formula & symmetry & system & method & remark & result & experiment \\
\hline
rubidium azide (RbN$_3$) & R-3m, No. 166 & - & DFT (PBEsol) & - & energy of formation -0.2 eV/atom & RbN3 (I4/mcm): formation enthalpy -0.42 kJ/mol (298 K) \\
Tl$_2$ZnF$_4$ & I4/mmm, No. 139 & - & HSE06 hybrid DFT & - & energy of formation -2.1 eV/atom & - \\
LaIn2NC2 & P-3m1 & - & MACE-MPA-0 (machine-learned potential) & - & bulk modulus 99 GPa & - \\
LiCu$_3$ & Pm-3m, No. 221 & - & LAK & - & volume 12 Å³/atom & - \\
C16 Zr2Ni & I4/mcm & - & MACE-MPA-0 (machine-learned potential) & - & energy of formation -0.3 eV/atom & formation enthalpy -93.61 kJ/mol (298 K, direct synthesis calorimetry) \\
Sc$_2$AlN$_3$ & Pmmn, No. 59 & - & B1WC & - & calculated band gap 1.4 eV & - \\
Rb$_2$LiAlF$_6$ & P-3m1, No. 164 & -3% (11-20) biaxial strain, out-of-plane dimension fixed & DD-PBE0+SOC & - & calculated smallest direct gap 13.38 eV & - \\
Pb$_6$S$_3$SeTe$_2$ & C2/m, No. 12 & - & DFT (PBEsol) & - & volume 29 Å³/atom & - \\
AgAlO2 & Pna21 & - & r2SCAN meta-GGA & without LO-TO splitting & top optical phonon 871 cm-1 & AgAlO2 (3-layer polytype, R-3m): highest zone-centre phonon 711 cm⁻¹ (powder, Raman) \\
strontium hexafluorozirconate (SrZrF$_6$) & Cmme, No. 67 & fixed BaZrF$_6$ cell & optB86b-vdW & - & calculated smallest direct gap 6.335 eV & - \\
Ga$_2$AlP$_2$As & Imm2, No. 44 & - & DFT (PBEsol) & - & longitudinal speed of sound in a polycrystal 6.000 km/s; transverse speed of sound in a polycrystal 3.450 km/s; elastic Debye temperature 413.4 K & - \\
ordered Ga$_{0.25}$Al$_{0.75}$Sb & I-42m, No. 121 & - & DFT (PBEsol) & - & elastic constant C33 80.56 GPa; elastic constant C44 37.33 GPa; Poisson's ratio (Hill average) 0.268; Vickers hardness (empirical estimate) 4.424 GPa; longitudinal speed of sound in a polycrystal 4.511 km/s; transverse speed of sound in a polycrystal 2.541 km/s & - \\
WTiRuNi & Pmmm, No. 47 & - & PET-OMat-S (machine-learned potential) & - & lowest optical phonon at the zone centre (negative if imaginary) 108.5 cm⁻¹ & - \\
Ag$_2$RuBr$_6$ & R-3, No. 148 & - & PBEsol+SOC & - & net moment 0.2 μB/atom & - \\
LiInSeTe & R3m, No. 160 & - & PET-OMat-S (machine-learned potential) & - & lowest optical phonon at the zone centre (negative if imaginary) 40.88 cm⁻¹ & - \\
Y$_2$ZnGa & Amm2, No. 38 & - & HSE06 hybrid DFT & without LO-TO splitting & top optical phonon 193 cm-1 & - \\
La$_2$PtAu & P4/mmm, No. 123 & - & PET-OMat-S (machine-learned potential) & - & volume 26 Å³/atom & - \\
MgCd$_3$SeS$_3$ & Amm2, No. 38 & - & DFT-LDA & - & hole mass (harmonic mean over directions) 0.292 m_e; shear modulus (Hill average) 17.70 GPa; Young's modulus (Hill average) 48.54 GPa; highest zone-centre vibration of the computed cell 325.1 cm⁻¹; Poisson's ratio (Hill average) 0.371; longitudinal speed of sound in a polycrystal 4.327 km/s & - \\
Y$_2$Sc$_4$In$_2$PN & I4/mmm, No. 139 & - & DFT (PBEsol) & - & volume 21 Å³/atom & - \\
Bi2OS2 & Ibam & +4.5% shear strain between [100] and [001] & r2SCAN+D3(BJ) & - & lowest optical phonon at the zone centre (negative if imaginary) 15.10 cm⁻¹; mean electronic relative permittivity 11.63; long-wavelength refractive index (mean over directions) 3.410 & - \\
PtPd2Au & P4/mmm & on the lattice of PtPd2Cu & HSEsol & - & calculated band gap 0.0 eV & - \\
Ti$_3$Ru$_3$GeSi$_2$ & P-62m, No. 189 & - & MS2 & - & density of states within about 0.2 eV of the Fermi level 0.542 states/eV per atom & - \\
Bi2O2Se & I4/mmm & - & HISS & without LO-TO splitting & top optical phonon 450 cm-1 & - \\
Ca$_2$MgSe$_3$ & P-3m1, No. 164 & - & r2SCAN meta-GGA & - & energy of formation -2.0 eV/atom & - \\